WSSe in P-3m1, no. 164, -1.2% biaxial strain in the (0001) plane
functional: PBE+D3(BJ)
volume per atom: 18 A^3/atom

WNb3C2 in Cm, no. 8, -1% uniaxial strain along [001]
functional: PET-OMat-S (machine-learned potential)
volume per atom: 14 A^3/atom

Al3GaNi2 in Pmmm, no. 47, at 3 GPa
functional: revPBE
volume per atom: 15 A^3/atom

FeVO4 (ferric vanadate) in Cmmm, no. 65
functional: PET-OMat-S (machine-learned potential)
volume per atom: 10 A^3/atom
measured: FeVO4 (Cmcm): volume 11.86 Å³/atom (diffraction)

SrLi4N2 in I41/amd, no. 141, -1.5% biaxial strain in the (001) plane
functional: GGA-PBEsol
volume per atom: 13 A^3/atom

AgZr2 in I4/mmm, no. 139
functional: GGA-PBE
volume per atom: 21 A^3/atom
measured: volume 21.08 Å³/atom (diffraction)

Sc2YLaO6 in P-3m1, no. 164
functional: GGA-PBE
volume per atom: 15 A^3/atom

HfTi4N5 in I4/m, +2% uniaxial strain along [001]
functional: MACE-MPA-0 (machine-learned potential)
volume per atom: 10 A^3/atom

VTiCN in P4/mmm, no. 123, +1% uniaxial strain along [001]
functional: GGA-PBEsol
volume per atom: 9 A^3/atom

MgIr2O4 in Fd-3m
functional: r²SCAN
volume per atom: 12 A^3/atom

In5AlSb6 in P3m1
functional: GGA-PBEsol
volume per atom: 34 A^3/atom

Na2GeO3 (sodium germanate) in Cmc21, no. 36
functional: GGA-PBEsol
volume per atom: 14 A^3/atom
measured: volume 13.83 Å³/atom (diffraction)

BaNCSCl in P21/m, no. 11, +3% uniaxial strain along [010]
functional: PET-OMat-S+D3(BJ) (machine-learned potential)
volume per atom: 23 A^3/atom
measured: unstrained BaNCSCl (P21/m): volume 23.32 Å³/atom (diffraction)

TaW2CN2 in P3m1, at 2 GPa
functional: CHGNet 0.3.0 (machine-learned potential)
remark: doubtful: it relaxed to a cell whose proportions differ from the given one's by over 8%
volume per atom: 12 A^3/atom

Al2NiPt in P21, no. 4, +1.6% biaxial strain in the (010) plane
functional: GGA-PBEsol
volume per atom: 14 A^3/atom

ZnP2O6 (zinc metaphosphate) in C2/c, no. 15
functional: SevenNet-0+D3(BJ) (machine-learned potential)
volume per atom: 12 A^3/atom
measured: volume 11.31 Å³/atom (diffraction)

NbTaZrN3 in C2/c, no. 15
functional: GGA-PBE
volume per atom: 11 A^3/atom

Sn4Ge3Si3 in Imm2, no. 44, -0.75% uniaxial strain along [001]
functional: GGA-PBE
volume per atom: 27 A^3/atom

FePt2Ni in P4/mmm, +1% biaxial strain in the (110) plane
functional: MACE-MPA-0 (machine-learned potential)
volume per atom: 14 A^3/atom

wurtzite AlP in P63mc
functional: PET-OMat-S (machine-learned potential)
volume per atom: 21 A^3/atom

1T-HfSe2 in P-3m1, -0.5% biaxial strain in the (0001) plane
functional: PBE+D3(BJ)
volume per atom: 24 A^3/atom

SnSi3O8 in C2/m, no. 12
functional: vdW-DF-C09
volume per atom: 9 A^3/atom

Pt6GeSi2 in P-6, +3% biaxial strain in the (0001) plane
functional: r²SCAN
volume per atom: 15 A^3/atom

Ag4CuAl5 in P-6m2, -2.25% uniaxial strain along [0001]
functional: GGA-PBEsol
volume per atom: 16 A^3/atom

Hf3ZrO8 in P-42m, +2% biaxial strain in the (001) plane
functional: GGA-PBEsol
volume per atom: 11 A^3/atom

MgNaPO3 in Cmcm, no. 63
functional: GGA-PBEsol
volume per atom: 13 A^3/atom

SiC (silicon carbide) in P63/mmc, no. 194
functional: non-SCC DFTB (tight binding)
volume per atom: 12 A^3/atom
measured: SiC (24-layer polytype, R3m): volume 10.37 Å³/atom (diffraction)

GaAlSc3N5 in Imm2, no. 44, +0.75% biaxial strain in the (010) plane
functional: r²SCAN
volume per atom: 10 A^3/atom

Ti2SrCaO6 in Amm2, no. 38
functional: GGA-PBEsol
volume per atom: 12 A^3/atom

Ta (tantalum) in Im-3m, no. 229
functional: GGA-PBEsol
volume per atom: 18 A^3/atom
measured: volume 18.01 Å³/atom (diffraction)

VNbO4 in Pmma, no spin
functional: GGA-PBEsol
volume per atom: 17 A^3/atom

NbVC2 in P4/mmm, no. 123
functional: revTPSS
volume per atom: 10 A^3/atom